{"compound": "orthorhombic bixbyite manganese sesquioxide", "method": "B3LYP", "spin moment of Mn [μB]": 3.35, "measured": "ordered moment 3.5 μB (for Mn, 2 K, neutron powder diffraction)"}
{"compound": "layered perovskite distrontium ruthenate", "space_group": "I4/mmm", "method": "r²SCAN+D3", "formation energy [eV/atom]": -2.40}
{"compound": "inverse spinel copper(II) ferrite", "space_group": "Imma", "method": "r²SCAN+U", "volume [Å³/atom]": 10.6}
{"compound": "ZrAu₂", "space_group": "I4/mmm", "method": "HSE06+D3", "lattice constant a [Å]": 3.506, "lattice constant c [Å]": 8.689, "measured": "a = 3.544, c = 8.732 Å (MoSi2 type)"}